1. Fe (Im-3m), relaxed from bcc: MACE-MPA-0 (machine-learned potential) bulk modulus B0 204 GPa [observed: bulk modulus = 170 GPa (293 K)]
2. wurtzite GaSb, -1% [11-20] uniaxial strain: GGA-PBEsol average lateral strain 0.251 %
3. AgCuAl2S4 (I-4): GGA-PBE hole conductivity effective mass (directional harmonic mean) 0.865 m_0, Voigt–Reuss–Hill shear modulus 27.26 GPa, VRH-averaged elastic modulus E 72.59 GPa, elastic modulus C11 94.92 GPa, elastic modulus C12 58.65 GPa
4. Au1 Ga2 (Fm-3m): PW91+SOC V/N 19.8 Å3/atom [observed: volume = 18.57 Å³/atom (diffraction)]
5. Re1 S1 Se1 (P63mc), P = 2 GPa: PBE+D3(BJ) lattice parameter along the a axis 3.102 Å, c lattice constant 12.37 Å, crystal density 9.577 g/cm3, average nearest-neighbor distance 2.431 Å, shortest Se–X distance (X in the first shell) 2.570 Å, maximum first-shell Se–neighbour separation r_max 2.570 Å
6. Br2 Co1 S2 V1, sheet, biaxial in-plane strain ε = +1.5%: HSEsol largest atomic spin magnetic moment 1.916 Bohr magnetons
7. B2 CsCl, -1.5% isotropic strain within the (001) plane: GGA-PBE calculated electronic band gap 5.10 eV [observed: unstrained CsCl (CsCl type, Pm-3m): band gap = 8.3 eV (mostly low-temperature values)]
8. ordered Ge1.5Si1.5N4 (C2), +2.4% [001] uniaxial strain: GGA-PBEsol V/N 10.5 Å3/atom
9. ordered Zr0.25Ti0.75Si0.75Ge0.25 (Pm), -2.4% isotropic strain within the (001) plane: GGA-PBEsol DOS within ~0.2 eV of EF 0.312 states/eV per atom, energy difference ΔE with respect to the unstrained lattice 15.84 meV/atom, mean in-plane stress (negative in compression) -6.816 GPa
10. ordered In0.375Ga0.375Al0.25As (P3m1), +2.4% isotropic strain within the (0001) plane: GGA-PBE lattice parameter along the a axis 4.269 Å, c lattice constant 27.23 Å, crystal density 4.663 g/cm3, average nearest-neighbor distance 2.550 Å, shortest Ga–X distance (X in the first shell) 2.510 Å, maximum first-shell Ga–neighbour separation r_max 2.586 Å
11. HfSnO4 (Cmmm), +3% biaxial strain in the (001) plane: GGA-PBEsol (remark: without LO-TO splitting) top zone-centre optical mode 710 cm-1
12. ordered AlAs0.5Sb0.5 (P3m1): GGA-PBEsol minimum optical phonon frequency ω_min at the Γ point (imaginary modes negative) 52.16 cm-1